Relaxed structures from a DFT study of Pt on Ta's site in LiTaO3 (R3c)

They can include metastable forms and reference structures, such as a clean host or a free molecule. Learned potentials proposed many of the starting structures, and made any amorphous part.

A periodic cell (Li38O114PtTa37, charge +1, atomic moments summing to 1.8 μB), relaxed in r2SCAN with forces of up to 0.14 eV/Å left:
190
Lattice="7.706 10.3812 4.6005 12.8434 -1.483 -4.6005 -5.1374 11.8642 -4.6005" pbc="T T T"
O 8.367 8.95 -7.496
O 6.156 10.527 -7.494
O 8.61 11.674 -7.486
Li 5.115 8.89 -6.887
Li 10.288 8.891 -6.889
Li 7.713 13.371 -6.868
Pt 7.712 10.381 -6.266
Ta 10.279 5.93 -6.185
Ta 2.568 10.377 -6.182
Ta 10.277 14.834 -6.18
O 12.196 3.018 -5.22
O 9.273 4.616 -5.215
O 6.792 5.716 -5.22
O 11.919 5.732 -5.218
O 4.532 7.483 -5.23
O 9.633 7.485 -5.242
O 1.573 9.057 -5.217
O 6.783 9.053 -5.217
O 11.816 9.077 -5.226
O -0.917 10.178 -5.22
O 4.235 10.163 -5.236
O 9.311 10.221 -5.224
O 1.932 11.91 -5.218
O 7.03 11.851 -5.209
O 12.203 11.921 -5.221
O 4.129 13.504 -5.217
O 9.265 13.506 -5.231
O 6.783 14.597 -5.229
O 11.923 14.624 -5.218
O 9.629 16.36 -5.22
O 11.841 17.953 -5.218
Li 10.275 2.971 -4.565
Li 2.58 7.412 -4.57
Li 7.734 7.389 -4.589
Li 12.841 7.424 -4.568
Li 5.125 11.844 -4.573
Li 0.007 11.862 -4.566
Li 10.278 11.897 -4.573
Li 7.701 16.308 -4.569
Li 12.841 16.311 -4.565
Ta 10.267 0.012 -3.888
Ta 7.705 4.446 -3.877
Ta 12.836 4.452 -3.877
Ta 0.005 8.9 -3.879
Ta 5.114 8.911 -3.864
Ta 10.276 8.882 -3.875
Ta -2.551 13.348 -3.887
Ta 2.568 13.346 -3.877
Ta 12.845 13.349 -3.878
Ta 7.711 13.356 -3.882
Ta 10.272 17.788 -3.878
Ta 15.403 17.781 -3.885
O 8.632 -0.212 -2.918
O 5.775 1.529 -2.919
O 10.931 1.513 -2.905
O 3.567 3.128 -2.916
O 8.712 3.118 -2.921
O 13.846 3.135 -2.92
O 6.058 4.24 -2.916
O 11.192 4.234 -2.918
O 3.211 5.986 -2.926
O 8.35 5.978 -2.923
O 13.478 5.984 -2.92
O 1.005 7.58 -2.916
O 6.142 7.584 -2.937
O 11.26 7.576 -2.916
O -1.644 8.691 -2.926
O 3.486 8.704 -2.918
O 8.609 8.695 -2.944
O 13.758 8.69 -2.924
O 0.639 10.435 -2.918
O 5.784 10.433 -2.921
O 10.911 10.433 -2.941
O 16.057 10.426 -2.914
O -1.578 12.025 -2.911
O 3.57 12.025 -2.918
O 8.71 12.012 -2.946
O 13.849 12.027 -2.913
O 0.915 13.142 -2.922
O 6.059 13.136 -2.931
O 11.197 13.143 -2.923
O 16.338 13.138 -2.914
O -1.928 14.88 -2.919
O 3.211 14.88 -2.918
O 8.355 14.867 -2.923
O 13.492 14.884 -2.922
O 1.004 16.48 -2.918
O 6.143 16.473 -2.923
O 11.282 16.476 -2.914
O 16.415 16.475 -2.918
O 3.49 17.594 -2.917
O 8.627 17.584 -2.92
O 13.764 17.604 -2.916
O 10.914 19.324 -2.925
Li 7.701 1.477 -2.263
Li 0 5.933 -2.264
Li 5.135 5.936 -2.271
Li 10.27 5.924 -2.26
Li 15.407 5.932 -2.264
Li 2.562 10.387 -2.256
Li 7.703 10.381 -2.279
Li 12.839 10.379 -2.27
Li 0 14.835 -2.263
Li 5.139 14.829 -2.268
Li 10.278 14.829 -2.262
Li 15.416 14.826 -2.262
Li 7.706 19.276 -2.264
Ta -0.005 2.969 -1.581
Ta 5.139 2.971 -1.581
Ta 10.262 2.964 -1.576
Ta 2.561 7.408 -1.57
Ta 7.702 7.416 -1.582
Ta 12.851 7.413 -1.571
Ta 17.982 7.406 -1.58
Ta 0.006 11.873 -1.577
Ta 5.14 11.87 -1.577
Ta 10.277 11.86 -1.582
Ta 15.406 11.86 -1.58
Ta 2.574 16.309 -1.581
Ta 7.703 16.318 -1.574
Ta 12.85 16.304 -1.578
Ta 5.142 20.765 -1.58
O 1.921 0.054 -0.618
O 4.132 1.645 -0.61
O 1.633 2.754 -0.603
O 6.78 2.758 -0.618
O 4.492 4.498 -0.619
O 9.631 4.493 -0.617
O 1.565 6.092 -0.616
O 6.698 6.095 -0.628
O 11.838 6.094 -0.62
O 4.215 7.212 -0.622
O 9.349 7.208 -0.625
O 14.49 7.21 -0.618
O 1.927 8.947 -0.619
O 7.063 8.948 -0.625
O 12.198 8.947 -0.623
O 17.353 8.936 -0.602
O 4.134 10.549 -0.617
O 9.272 10.542 -0.625
O 14.412 10.54 -0.615
O 19.549 10.536 -0.617
O 1.644 11.66 -0.613
O 6.786 11.66 -0.622
O 11.923 11.653 -0.628
O 17.063 11.655 -0.608
O 4.495 13.402 -0.623
O 9.634 13.393 -0.627
O 14.773 13.391 -0.617
O 1.57 14.995 -0.616
O 6.705 14.991 -0.619
O 11.844 14.996 -0.614
O 4.217 16.11 -0.617
O 9.353 16.105 -0.622
O 1.927 17.847 -0.614
O 7.064 17.844 -0.62
O 4.136 19.456 -0.603
O 1.653 20.56 -0.614
Li 2.565 4.447 0.038
Li 7.703 4.451 0.037
Li 5.138 8.901 0.034
Li 10.272 8.897 0.034
Li 15.417 8.894 0.038
Li 2.572 13.348 0.04
Li 7.708 13.346 0.034
Li 12.843 13.343 0.037
Li 5.139 17.801 0.036
Ta 5.135 5.934 0.721
Ta 10.275 5.934 0.724
Ta 2.569 10.378 0.725
Ta 7.705 10.381 0.72
Ta 12.84 10.377 0.722
Ta 5.138 14.831 0.721
Ta 10.27 14.831 0.723
O 3.49 5.728 1.68
O 5.785 7.463 1.681
O 10.917 7.464 1.682
O 3.57 9.061 1.688
O 8.711 9.062 1.681
O 13.847 9.059 1.685
O 6.059 10.172 1.68
O 11.195 10.178 1.681
O 8.347 11.914 1.678
O 6.137 13.508 1.684
O 8.628 14.624 1.683
O 5.781 16.364 1.682
Li 7.71 7.418 2.333
Li 5.139 11.858 2.333
Li 10.268 11.865 2.333
Li 7.708 10.381 4.584

A periodic cell (Li38O114PtTa37, charge +3, atomic moments summing to 1.8 μB), relaxed in r2SCAN with forces of up to 0.17 eV/Å left:
190
Lattice="7.706 10.3812 4.6005 12.8434 -1.483 -4.6005 -5.1374 11.8642 -4.6005" pbc="T T T"
O 8.398 8.969 -7.492
O 6.159 10.5 -7.501
O 8.591 11.656 -7.485
Li 5.076 8.883 -6.901
Li 10.335 8.854 -6.914
Li 7.732 13.413 -6.901
Pt 7.712 10.366 -6.327
Ta 10.285 5.938 -6.192
Ta 2.566 10.369 -6.189
Ta 10.27 14.841 -6.187
O 9.619 7.517 -5.264
O 6.816 9.082 -5.265
O 4.251 10.149 -5.257
O 9.236 13.486 -5.261
O 12.189 3.022 -5.221
O 9.272 4.63 -5.218
O 6.797 5.716 -5.21
O 11.913 5.743 -5.207
O 4.536 7.486 -5.225
O 1.579 9.053 -5.211
O 11.786 9.088 -5.232
O -0.912 10.179 -5.218
O 9.28 10.265 -5.247
O 6.997 11.798 -5.246
O 1.936 11.902 -5.218
O 12.203 11.928 -5.215
O 4.119 13.499 -5.214
O 6.787 14.566 -5.228
O 11.909 14.618 -5.216
O 9.621 16.353 -5.211
O 11.842 17.945 -5.217
Li 10.273 3.005 -4.587
Li 2.555 7.389 -4.573
Li 12.867 7.421 -4.571
Li 0.028 11.848 -4.581
Li 5.074 11.842 -4.552
Li 10.293 11.924 -4.553
Li 7.691 16.333 -4.572
Li 12.809 16.292 -4.581
Li 7.747 7.372 -4.534
Ta 10.243 0.043 -3.932
Ta 7.719 4.445 -3.88
Ta 12.825 4.454 -3.87
Ta 10.301 8.844 -3.851
Ta 0.018 8.911 -3.871
Ta 5.065 8.888 -3.856
Ta 2.557 13.334 -3.88
Ta -2.504 13.352 -3.93
Ta 7.741 13.404 -3.86
Ta 12.841 13.36 -3.879
Ta 15.38 17.734 -3.941
Ta 10.279 17.778 -3.871
O 6.149 7.592 -2.955
O 8.608 8.696 -2.959
O 5.807 10.438 -2.981
O 10.902 10.424 -2.953
O 8.711 11.994 -2.981
O 6.075 13.122 -2.956
O 8.642 -0.22 -2.919
O 5.771 1.53 -2.923
O 10.953 1.477 -2.875
O 3.57 3.128 -2.915
O 8.727 3.106 -2.928
O 13.849 3.141 -2.925
O 6.066 4.239 -2.91
O 11.19 4.219 -2.91
O 3.212 5.996 -2.93
O 8.355 5.975 -2.921
O 13.477 5.983 -2.915
O 1.014 7.581 -2.915
O 11.254 7.551 -2.906
O -1.635 8.683 -2.926
O 3.48 8.726 -2.898
O 13.753 8.681 -2.93
O 0.635 10.441 -2.907
O 16.06 10.424 -2.912
O -1.603 12.023 -2.895
O 3.57 12.02 -2.926
O 13.847 12.03 -2.909
O 0.902 13.138 -2.924
O 11.194 13.143 -2.927
O 16.339 13.131 -2.92
O -1.942 14.871 -2.921
O 3.211 14.873 -2.912
O 8.384 14.867 -2.9
O 13.497 14.898 -2.924
O 1.008 16.479 -2.922
O 6.159 16.465 -2.93
O 11.299 16.478 -2.91
O 16.419 16.497 -2.921
O 3.494 17.59 -2.914
O 8.629 17.578 -2.916
O 13.793 17.635 -2.879
O 10.907 19.322 -2.925
Li 7.695 1.471 -2.266
Li -0.002 5.933 -2.272
Li 5.138 5.944 -2.276
Li 15.41 5.93 -2.27
Li 7.707 10.376 -2.286
Li 12.832 10.372 -2.277
Li -0.005 14.842 -2.261
Li 5.154 14.821 -2.281
Li 15.426 14.826 -2.26
Li 7.709 19.279 -2.27
Li 10.269 5.908 -2.231
Li 2.553 10.401 -2.229
Li 10.299 14.835 -2.232
Ta -0.009 2.977 -1.584
Ta 5.151 2.989 -1.596
Ta 10.253 2.953 -1.57
Ta 2.55 7.39 -1.554
Ta 7.699 7.417 -1.579
Ta 12.87 7.41 -1.558
Ta 17.974 7.4 -1.584
Ta 0.001 11.886 -1.572
Ta 5.146 11.872 -1.587
Ta 10.277 11.855 -1.584
Ta 15.387 11.863 -1.593
Ta 2.584 16.284 -1.599
Ta 7.698 16.339 -1.557
Ta 12.863 16.299 -1.571
Ta 5.153 20.761 -1.582
O 1.91 0.044 -0.605
O 4.135 1.631 -0.608
O 1.623 2.746 -0.593
O 6.779 2.751 -0.619
O 4.489 4.49 -0.615
O 9.639 4.481 -0.608
O 1.557 6.083 -0.612
O 6.69 6.098 -0.635
O 11.837 6.095 -0.617
O 4.214 7.208 -0.619
O 9.346 7.198 -0.624
O 14.499 7.206 -0.612
O 1.929 8.943 -0.615
O 7.061 8.947 -0.629
O 12.199 8.942 -0.619
O 17.357 8.928 -0.591
O 9.269 10.541 -0.633
O 14.415 10.541 -0.613
O 19.547 10.536 -0.618
O 4.134 10.551 -0.63
O 11.92 11.642 -0.636
O 1.634 11.656 -0.608
O 6.788 11.655 -0.633
O 17.066 11.666 -0.597
O 4.507 13.401 -0.639
O 9.639 13.391 -0.63
O 14.779 13.393 -0.618
O 1.565 14.997 -0.616
O 6.705 14.995 -0.618
O 11.849 15 -0.609
O 4.213 16.114 -0.614
O 9.354 16.102 -0.619
O 1.91 17.846 -0.607
O 7.062 17.853 -0.613
O 4.136 19.462 -0.596
O 1.653 20.57 -0.606
Li 2.555 4.445 0.041
Li 7.7 4.453 0.025
Li 5.14 8.905 0.025
Li 10.266 8.896 0.027
Li 15.418 8.887 0.041
Li 2.577 13.348 0.029
Li 7.71 13.342 0.027
Li 12.842 13.336 0.03
Li 5.146 17.809 0.04
Ta 5.135 5.931 0.721
Ta 10.279 5.932 0.728
Ta 2.569 10.378 0.726
Ta 7.707 10.381 0.72
Ta 12.843 10.375 0.721
Ta 5.139 14.834 0.719
Ta 10.271 14.833 0.726
O 3.488 5.72 1.686
O 5.786 7.458 1.687
O 10.918 7.459 1.691
O 3.572 9.062 1.691
O 8.719 9.065 1.679
O 13.852 9.058 1.686
O 6.062 10.164 1.681
O 11.197 10.179 1.689
O 8.342 11.916 1.678
O 6.137 13.51 1.683
O 8.631 14.624 1.69
O 5.774 16.369 1.687
Li 7.72 7.422 2.275
Li 5.146 11.854 2.286
Li 10.262 11.869 2.285
Li 7.702 10.393 4.459

A periodic cell (Li38O114PtTa37, charge -3), relaxed in r2SCAN:
190
Lattice="7.706 10.3812 4.6005 12.8434 -1.483 -4.6005 -5.1374 11.8642 -4.6005" pbc="T T T"
Li 7.768 10.267 -8.983
O 8.653 8.749 -7.858
O 6.123 10.547 -7.499
O 8.678 11.635 -7.493
Li 5.254 8.91 -6.824
Li 10.214 8.964 -6.834
Li 7.683 13.204 -6.769
Ta 10.268 5.931 -6.187
Ta 2.581 10.385 -6.188
Pt 7.713 10.351 -6.237
Ta 10.256 14.821 -6.18
O 12.209 3.008 -5.228
O 9.276 4.6 -5.216
O 6.788 5.726 -5.227
O 11.925 5.713 -5.23
O 9.632 7.436 -5.211
O 4.479 7.458 -5.21
O 11.873 9.044 -5.214
O 1.568 9.075 -5.226
O 9.399 10.144 -5.158
O -0.932 10.174 -5.223
O 4.194 10.183 -5.198
O 1.927 11.925 -5.231
O 12.193 11.901 -5.225
O 9.259 13.534 -5.201
O 4.132 13.551 -5.225
O 11.919 14.617 -5.231
O 6.794 14.838 -5.164
O 9.653 16.378 -5.226
O 11.848 17.966 -5.226
O 6.683 9.017 -5.137
O 6.792 12.31 -5.127
Li 7.72 7.441 -4.614
Li 12.829 7.407 -4.555
Li -0.005 11.858 -4.562
Li 5.076 11.866 -4.587
Li 10.203 11.859 -4.606
Li 12.834 16.313 -4.569
Li 10.283 2.965 -4.54
Li 2.587 7.448 -4.544
Li 7.754 16.377 -4.518
Ta 12.866 4.45 -3.893
Ta 7.715 4.451 -3.872
Ta -0.013 8.879 -3.892
Ta 5.223 8.915 -3.916
Ta 10.24 8.964 -3.921
Ta -2.587 13.333 -3.866
Ta 7.63 13.341 -3.892
Ta 12.837 13.342 -3.887
Ta 2.57 13.352 -3.896
Ta 15.464 17.726 -3.923
Ta 10.271 17.833 -3.889
Ta 10.312 -0.014 -3.845
O 16.435 16.363 -2.955
O 3.481 17.567 -2.957
O 8.627 -0.188 -2.921
O 5.794 1.539 -2.926
O 10.928 1.561 -2.926
O 3.575 3.12 -2.928
O 8.711 3.143 -2.918
O 13.843 3.115 -2.922
O 6.056 4.25 -2.926
O 11.197 4.256 -2.945
O 3.225 5.967 -2.905
O 8.351 5.985 -2.917
O 13.505 5.976 -2.926
O 1.004 7.574 -2.924
O 6.123 7.56 -2.876
O 11.297 7.573 -2.927
O -1.64 8.679 -2.914
O 3.489 8.684 -2.916
O 8.634 8.684 -2.894
O 13.778 8.706 -2.919
O 0.654 10.43 -2.932
O 10.947 10.436 -2.891
O 16.059 10.435 -2.911
O 5.776 10.461 -2.898
O -1.536 12.025 -2.93
O 3.586 12.042 -2.931
O 8.705 12.034 -2.917
O 13.848 12.028 -2.925
O 0.933 13.15 -2.922
O 11.195 13.154 -2.921
O 16.33 13.153 -2.903
O -1.921 14.883 -2.924
O 3.229 14.877 -2.939
O 13.484 14.875 -2.935
O 8.37 14.987 -2.907
O 0.993 16.441 -2.943
O 6.124 16.518 -2.881
O 11.287 16.497 -2.933
O 8.638 17.641 -2.915
O 13.804 17.597 -2.895
O 10.946 19.35 -2.927
O 6.064 13.253 -2.739
Li 7.727 1.503 -2.268
Li 0.018 5.929 -2.258
Li 5.14 5.928 -2.252
Li 15.418 5.938 -2.257
Li 10.28 5.952 -2.287
Li 2.593 10.378 -2.285
Li 7.709 10.394 -2.327
Li 12.851 10.39 -2.256
Li -0.015 14.82 -2.268
Li 15.399 14.814 -2.25
Li 10.272 14.853 -2.282
Li 7.701 19.291 -2.262
Li 5.126 14.884 -2.217
Ta 0.008 2.954 -1.573
Ta 5.134 2.961 -1.581
Ta 10.332 2.991 -1.559
Ta 7.701 7.422 -1.584
Ta 12.809 7.429 -1.617
Ta 18.001 7.42 -1.572
Ta 2.598 7.454 -1.608
Ta 0.007 11.848 -1.586
Ta 5.152 11.897 -1.578
Ta 10.259 11.871 -1.6
Ta 15.428 11.868 -1.564
Ta 2.564 16.29 -1.601
Ta 7.734 16.286 -1.596
Ta 12.855 16.346 -1.594
Ta 5.12 20.729 -1.583
O 4.145 19.298 -0.797
O 1.942 0.045 -0.651
O 1.88 17.804 -0.696
O 4.152 1.638 -0.627
O 1.659 2.758 -0.617
O 6.786 2.774 -0.625
O 4.488 4.502 -0.633
O 9.616 4.532 -0.649
O 1.571 6.103 -0.632
O 6.709 6.087 -0.612
O 11.846 6.099 -0.622
O 4.219 7.21 -0.61
O 9.35 7.226 -0.616
O 14.49 7.215 -0.634
O 1.918 8.953 -0.614
O 7.053 8.95 -0.613
O 12.206 8.96 -0.628
O 17.351 8.954 -0.617
O 9.27 10.548 -0.621
O 14.409 10.545 -0.624
O 19.56 10.541 -0.609
O 4.133 10.553 -0.612
O 1.66 11.668 -0.625
O 6.785 11.665 -0.596
O 11.915 11.675 -0.615
O 17.065 11.668 -0.617
O 4.458 13.385 -0.566
O 9.629 13.409 -0.625
O 14.76 13.399 -0.619
O 1.564 14.968 -0.632
O 6.709 15.012 -0.59
O 11.843 15 -0.632
O 4.214 16.083 -0.633
O 9.367 16.139 -0.592
O 7.077 17.867 -0.629
O 1.651 20.526 -0.641
Li 2.575 4.455 0.035
Li 7.716 4.456 0.02
Li 5.133 8.905 0.035
Li 10.281 8.903 0.029
Li 15.415 8.912 0.026
Li 7.713 13.356 0.039
Li 12.841 13.36 0.029
Li 5.16 17.751 0.001
Li 2.557 13.346 0.06
Ta 5.139 5.928 0.721
Ta 10.276 5.939 0.708
Ta 2.584 10.385 0.715
Ta 7.706 10.385 0.716
Ta 12.833 10.39 0.718
Ta 5.137 14.824 0.735
Ta 10.286 14.838 0.712
O 10.939 7.488 1.63
O 3.491 5.729 1.676
O 5.784 7.461 1.671
O 3.58 9.06 1.676
O 8.708 9.058 1.664
O 13.846 9.067 1.674
O 6.059 10.183 1.682
O 11.194 10.171 1.668
O 8.361 11.911 1.681
O 6.142 13.495 1.686
O 8.636 14.616 1.677
O 5.807 16.342 1.686
Li 7.726 7.379 2.33
Li 10.284 11.849 2.348
Li 5.134 11.863 2.364

A periodic cell (Li38O114PtTa37, charge -2, atomic moments summing to 0.9 μB), relaxed in r2SCAN with forces of up to 0.12 eV/Å left:
190
Lattice="7.706 10.3812 4.6005 12.8434 -1.483 -4.6005 -5.1374 11.8642 -4.6005" pbc="T T T"
Li 7.723 10.336 -9.07
O 8.494 8.845 -7.665
O 6.11 10.53 -7.521
O 8.652 11.678 -7.507
Li 5.206 8.9 -6.835
Li 10.243 8.934 -6.848
Li 7.68 13.283 -6.801
Pt 7.704 10.371 -6.266
Ta 10.267 5.93 -6.183
Ta 2.575 10.381 -6.182
Ta 10.266 14.825 -6.177
O 12.203 3.007 -5.225
O 9.27 4.6 -5.22
O 6.78 5.722 -5.227
O 11.92 5.716 -5.23
O 9.629 7.442 -5.211
O 4.479 7.453 -5.218
O 6.686 9.019 -5.168
O 11.861 9.048 -5.221
O 1.565 9.066 -5.225
O -0.928 10.175 -5.226
O 4.2 10.183 -5.204
O 9.386 10.168 -5.169
O 1.922 11.92 -5.23
O 12.198 11.903 -5.227
O 6.938 12.093 -5.158
O 4.135 13.526 -5.224
O 9.276 13.525 -5.2
O 11.925 14.62 -5.228
O 6.782 14.716 -5.202
O 9.64 16.369 -5.228
O 11.842 17.961 -5.225
Li 10.278 2.964 -4.556
Li 2.578 7.432 -4.553
Li 7.711 7.436 -4.601
Li 12.828 7.41 -4.559
Li -0.003 11.858 -4.564
Li 5.133 11.871 -4.574
Li 10.236 11.858 -4.599
Li 12.837 16.313 -4.566
Li 7.725 16.328 -4.542
Ta 10.285 -0.008 -3.859
Ta 7.707 4.451 -3.878
Ta 12.86 4.451 -3.892
Ta -0.012 8.877 -3.894
Ta 5.213 8.906 -3.917
Ta 10.235 8.961 -3.921
Ta -2.58 13.343 -3.867
Ta 2.57 13.345 -3.887
Ta 7.651 13.297 -3.906
Ta 12.837 13.342 -3.884
Ta 10.261 17.817 -3.89
Ta 15.433 17.765 -3.886
O 8.615 -0.196 -2.925
O 5.787 1.533 -2.923
O 10.918 1.542 -2.923
O 3.572 3.121 -2.923
O 8.706 3.132 -2.924
O 13.844 3.118 -2.921
O 6.055 4.245 -2.925
O 11.198 4.248 -2.938
O 3.217 5.968 -2.912
O 8.351 5.979 -2.919
O 13.494 5.978 -2.927
O 1.001 7.572 -2.925
O 6.133 7.556 -2.893
O 11.289 7.583 -2.927
O -1.652 8.684 -2.922
O 3.493 8.678 -2.922
O 8.63 8.684 -2.897
O 13.772 8.7 -2.918
O 0.643 10.425 -2.932
O 5.775 10.441 -2.897
O 10.938 10.437 -2.898
O 16.055 10.431 -2.917
O -1.554 12.024 -2.926
O 3.569 12.027 -2.92
O 8.707 12.032 -2.899
O 13.844 12.023 -2.924
O 0.924 13.143 -2.927
O 11.194 13.147 -2.919
O 16.328 13.145 -2.912
O -1.915 14.887 -2.925
O 3.219 14.875 -2.934
O 8.343 14.932 -2.919
O 13.483 14.873 -2.93
O 16.421 16.409 -2.937
O 0.997 16.454 -2.932
O 6.122 16.494 -2.9
O 11.274 16.485 -2.931
O 3.482 17.58 -2.935
O 8.628 17.616 -2.921
O 13.773 17.586 -2.914
O 10.93 19.338 -2.925
O 6.04 13.192 -2.836
Li 7.712 1.491 -2.265
Li 0.009 5.93 -2.262
Li 5.136 5.927 -2.258
Li 10.279 5.949 -2.285
Li 15.409 5.935 -2.261
Li 2.58 10.368 -2.284
Li 7.705 10.384 -2.3
Li 12.846 10.384 -2.258
Li -0.005 14.821 -2.267
Li 10.259 14.836 -2.283
Li 15.4 14.818 -2.259
Li 7.7 19.281 -2.261
Li 5.128 14.85 -2.241
Ta 0.002 2.956 -1.576
Ta 5.135 2.961 -1.58
Ta 10.297 2.986 -1.573
Ta 2.591 7.445 -1.604
Ta 7.7 7.414 -1.581
Ta 12.807 7.422 -1.608
Ta 17.988 7.416 -1.576
Ta 0.006 11.849 -1.585
Ta 5.14 11.879 -1.575
Ta 10.272 11.864 -1.585
Ta 15.416 11.864 -1.574
Ta 2.564 16.301 -1.588
Ta 7.725 16.279 -1.603
Ta 12.836 16.323 -1.588
Ta 5.125 20.747 -1.579
O 1.899 17.818 -0.659
O 4.14 19.378 -0.69
O 1.93 0.043 -0.63
O 4.144 1.639 -0.626
O 1.654 2.757 -0.621
O 6.785 2.765 -0.625
O 4.49 4.498 -0.627
O 9.617 4.514 -0.634
O 1.567 6.102 -0.628
O 6.705 6.084 -0.612
O 11.838 6.09 -0.623
O 4.218 7.207 -0.615
O 9.35 7.215 -0.618
O 14.482 7.209 -0.63
O 7.056 8.946 -0.614
O 17.339 8.949 -0.621
O 1.92 8.952 -0.621
O 12.199 8.953 -0.621
O 4.132 10.544 -0.613
O 9.272 10.542 -0.615
O 14.406 10.542 -0.622
O 19.552 10.537 -0.615
O 1.654 11.662 -0.624
O 6.783 11.662 -0.606
O 11.924 11.667 -0.613
O 17.06 11.663 -0.623
O 4.472 13.39 -0.591
O 9.631 13.399 -0.619
O 14.761 13.395 -0.622
O 1.565 14.975 -0.628
O 6.702 14.996 -0.604
O 11.84 14.987 -0.625
O 4.214 16.093 -0.626
O 9.361 16.117 -0.609
O 7.072 17.851 -0.629
O 1.647 20.535 -0.634
Li 7.707 4.448 0.033
Li 2.571 4.455 0.032
Li 5.134 8.898 0.035
Li 10.275 8.899 0.031
Li 15.406 8.901 0.029
Li 2.561 13.344 0.048
Li 7.709 13.35 0.037
Li 12.842 13.351 0.035
Li 5.151 17.771 0.02
Ta 5.137 5.929 0.721
Ta 10.27 5.935 0.714
Ta 2.573 10.38 0.716
Ta 7.704 10.38 0.719
Ta 12.835 10.382 0.722
Ta 5.136 14.824 0.728
Ta 10.277 14.83 0.715
O 3.49 5.731 1.675
O 5.782 7.462 1.674
O 10.924 7.474 1.656
O 3.572 9.057 1.676
O 8.704 9.055 1.674
O 13.84 9.06 1.676
O 6.056 10.179 1.68
O 11.192 10.175 1.676
O 8.356 11.909 1.68
O 6.138 13.498 1.685
O 8.629 14.617 1.677
O 5.794 16.348 1.68
Li 7.704 7.4 2.331
Li 5.132 11.862 2.349
Li 10.278 11.858 2.344
